Calculated properties

Compound  Symmetry  Theory  Magnetization M [μ_B/atom]  measured
manganese iron oxide (Mn2Fe6O11)  C2/m  r2SCAN  0.02  -
O6 Sb2 Zn1  P-31m  HSE06  0.00  -
m-Ni4B3  -  r2SCAN  0.00  -
yttrium rhenium boride (YReB4)  Cmmm  PBE  0.00  -
CrO  R-3m  r²SCAN+U  0.00  -
Na3LiGe2O6  C2/m  r2SCAN  0.00  -
iron tantalum telluride (Fe2TaTe4)  I-42m  r2SCAN  0.00  -
La2NiMnO6  I4/m  r²SCAN+U  0.50  La2NiMnO6 (P21/c): saturation moment per atom 0.439 μB (polycrystal, 5 K, magnetization up to 5 T)
Ca2Ag  Pnma  r2SCAN  0.00  -
PaTe3  Cmcm  rev-vdW-DF2  0.00  -
cesium lithium cadmium telluride (CsLiCdTe2)  I-4m2  r²SCAN+rVV10  0.00  -
nickel thorium oxide (NiThO3)  Pm-3m  r²SCAN+U+rVV10  0.00  -